Q: What does r²SCAN give for TiZr₆Bi (space group P3̄)?
A: The mass density is 7.386 g/cm3, the nearest-neighbor distance averaged over all atoms is 2.866 Å, the lattice parameter a is 7.968 Å and the lattice parameter c is 9.864 Å.

Q: What does SevenNet-0 (machine-learned potential) give for Ruddlesden-Popper Ba₄Pb₃O₁₀?
A: The volume per atom is 17.4 Å³ per atom.

Task: estimate the AM05 result for Cu₂CdSnSe₃Te (space group Ama2) (remark: doubtful: it includes the strain energy of another functional's geometry).
Answer: relative energy vs. Cm ordering 4.818 meV atom⁻¹

Task: estimate the PBEsol result for RbTiSe₂ (space group C2/c).
Answer: largest atomic spin magnetic moment 0.814 Bohr magnetons

Q: What does HSE06 give for CaMgGe (space group P-62m) (+0.8% uniaxial strain along [0001])?
A: The calculated band gap E_g is 0.30 eV.

Task: estimate the SG4 result for Hg₂PbSiP₄ (space group I4̄).
Answer: incompressibility 70 GPa

Task: estimate the r²SCAN result for Ti₂Pt₆B (space group Fm3̄m) (at the lattice parameters of Ti₂Co₆B).
Answer: near-Fermi-level density of states (DOS, window half-width ≈ 0.2 eV) 0.987 states/eV per atom

Task: estimate the PBEsol result for Ti₂Nb₂WRu₃ (space group P4mm) (P4mm ordering, 33% unlike pairs).
Answer: volume per atom 15.1 Å³ per atom

Task: estimate the SevenNet-l3i5 (machine-learned potential) result for RbLi₂YCl₆ (space group R3̄).
Answer: Voigt–Reuss–Hill shear modulus 7.03 GPa, E_Hill 18.09 GPa, single-crystal elastic constant C11 31.63 GPa, single-crystal elastic constant C12 11.44 GPa, single-crystal elastic constant C13 6.84 GPa and single-crystal elastic constant C33 18.95 GPa

Q: What does PBEsol give for Li₂CaMgI₆ (space group R3)?
A: The lowest Γ-point phonon frequency excluding acoustic modes (imaginary reported as negative) is 43.93 cm⁻¹.

Task: estimate the MACE-MPA-0+D3(BJ) (machine-learned potential) result for Ag₂SiO₃ (silver metasilicate) (space group P2₁2₁2₁) (uniaxial strain ε = +1.6% along [010]).
Answer: volume per atom 13.7 Å³ per atom
As measured, unstrained Ag2SiO3 (P212121) has a volume of 13.35 Å³/atom (diffraction).

Q: What does WC give for Fe₅Co₆Ga (space group Cmmm) (+1.5% shear deformation between [001] and [010])?
A: The near-Fermi-level density of states (DOS, window half-width ≈ 0.4 eV) is 0.778 states/eV per atom, the spin polarisation of the electronic states near the Fermi level is -57.37 % and the largest atomic spin magnetic moment is 2.740 Bohr magnetons.